Calculated properties

GaIn5N6 (space group P-6m2); PET-OMat-S (machine-learned potential); volume 15 Å³ per atom
GaIn3PAs3 (space group #38); PBE+D3(BJ); calculated band gap 0.0 eV
WC3O8 (space group C2), at 4 GPa; GGA-PBEsol; lattice constant a 5.466 Å; lattice constant b 5.951 Å; lattice constant c 6.624 Å; density 5.363 g/cm³; mean distance to the nearest neighbour 1.432 Å; shortest distance from W to its first shell of neighbours 1.954 Å
SnSe2 (space group #122), on the lattice of GeSe2; r2SCAN meta-GGA; calculated smallest direct gap 1.498 eV; vs experiment: unstrained SnSe2 (CdI2 type (C6), P-3m1): smallest direct gap = 1.62 eV (direct transition, optical absorption)
Li8MgCo4Hg3 (space group P-42m); GGA-PBE; magnetic moment 0.0 μB per atom
RuNiAl2 (space group #123), +1.6% biaxial strain in the (001) plane, other dimensions held; LAK; density of states within about 0.2 eV of the Fermi level 0.319 states/eV per atom; mean Fermi velocity 5.729 10⁵ m/s; energy relative to the unstrained cell 8.493 meV/atom; mean in-plane stress, positive in tension 6.308 GPa
Li3AgAuCl5 (space group #44); PBE+D3(BJ); hole mass (harmonic mean over directions) 2.136 m_e
Mg3CdTe4 (space group #215); r2SCAN meta-GGA; shear modulus (Hill average) 13.80 GPa; Young's modulus (Hill average) 36.96 GPa; elastic constant C11 49.45 GPa; elastic constant C12 32.87 GPa; elastic constant C44 19.41 GPa
Al (space group Fm-3m); GGA-PBE; density of states within about 0.2 eV of the Fermi level 0.382 states/eV per atom; mean Fermi velocity 14.81 10⁵ m/s
YAuOSe (space group #160); GGA-PBEsol; density of states within about 0.2 eV of the Fermi level 0.233 states/eV per atom; mean Fermi velocity 2.597 10⁵ m/s
shandite-type Ni3Pb2Se2 (space group R-3m); GGA-PBEsol; lattice constant a 5.573 Å; lattice constant c 14.23 Å; density 9.743 g/cm³; mean distance to the nearest neighbour 2.438 Å; shortest distance from Ni to its first shell of neighbours 2.283 Å; longest distance from Ni to its first shell of neighbours 2.283 Å; vs experiment: a = 5.617, c = 14.286 Å (diffraction)
In2GaAlSb4 (space group #6); PET-OMat-S (machine-learned potential); lowest optical phonon at the zone centre (negative if imaginary) 31.11 cm⁻¹
SnC (space group #119), on the lattice of GeC; r2SCAN meta-GGA; calculated band gap 0.0 eV
Zr2SeS (space group #44); r2SCAN meta-GGA; density 6.403 g/cm³; mean distance to the nearest neighbour 2.684 Å; lattice constant a 3.517 Å; lattice constant b 7.102 Å; lattice constant c 6.094 Å; mean distance from the Zr site to its 6 nearest neighbours 2.698 Å
Li2CrSe2 (space group #115); DFT-LDA; density of states within about 0.2 eV of the Fermi level 0.423 states/eV per atom; spin polarisation near the Fermi level 99.60 %; largest spin moment on one atom 3.393 μB
TiSe2, nanosheet, -1.5% biaxial strain in its plane; r2SCAN meta-GGA; lowest optical phonon at the zone centre (negative if imaginary) 129.6 cm⁻¹
tetragonal BaTiO3 (space group #99), +1.2% biaxial strain in the (110) plane; GGA-PBE; lattice constant a 3.998 Å; lattice constant c 4.253 Å; density 5.697 g/cm³; mean distance to the nearest neighbour 2.088 Å; shortest distance from Ba to its first shell of neighbours 2.809 Å; longest distance from Ba to its first shell of neighbours 3.032 Å; vs experiment: unstrained BaTiO3 (P4mm): a = 4.01 Å; unstrained BaTiO3 (tetragonal, P4mm): density = 6.08 g/cm³ (293 K)
LiWO3 (space group #167); GGA-PBEsol; volume 10 Å³ per atom
InAl3AsSb3 (space group #8); r2SCAN meta-GGA; electron effective mass 0.12 electron masses
KAsO2 (space group R-3m); GGA-PBEsol (remark: doubtful: it includes the strain energy of another functional's geometry); formation energy -1.3 eV per atom
Ga2PAs (space group #156), on the lattice of Al2PAs; GLLB-SC; electron effective mass 0.17 electron masses
CaZnSn2O6 (space group #146); SevenNet-l3i5 (machine-learned potential); formation energy -1.9 eV per atom
Al4AsSb3 (space group #115); PET-MAD-S 1.6 (machine-learned potential); lowest optical phonon at the zone centre (negative if imaginary) 61.52 cm⁻¹
CdZnGa4O8 (space group #12), -0.5% biaxial strain in the (001) plane; HSE06@PBE; calculated band gap 2.4 eV
body-centered cubic Mo; GGA-PBEsol; volume 15 Å³ per atom; vs experiment: volume = 15.58 Å³/atom (diffraction)
W3MoS6Se2 (space group #156), +3% uniaxial strain along [11-20], other dimensions held; PBE+D3(BJ); calculated band gap 0.4 eV
Ru4PtNi3 (space group #123); PET-OMat-S (machine-learned potential); shear modulus (Hill average) 113.1 GPa; Young's modulus (Hill average) 294.6 GPa; elastic constant C11 370.2 GPa; elastic constant C12 178.8 GPa; elastic constant C13 199.9 GPa; elastic constant C33 337.9 GPa
sphalerite (ZnS), +2.4% biaxial strain in the (001) plane; PBEsol0; calculated band gap 3.5 eV; vs experiment: unstrained ZnS (cubic, F-43m): band gap = 3.67 eV (298 K)
Sb2Te3 (space group #166), at 8 GPa; PBE+D3(BJ); lowest optical phonon at the zone centre (negative if imaginary) 67.93 cm⁻¹
GeScSbSe2Te2 (space group #119), -1.2% uniaxial strain along [001]; GGA-PBE; energy relative to the unstrained cell 1.467 meV/atom; uniaxial stress, positive in tension -1.391 GPa
LiFe6Ge4 (space group #166), +1.5% biaxial strain in the (0001) plane, other dimensions held; GGA-PBEsol (remark: doubtful); energy relative to the unstrained cell 6.424 meV/atom
NbSiC2 (space group #156); PET-OMat-S (machine-learned potential) (remark: without LO-TO splitting); highest zone-center phonon 772 cm⁻¹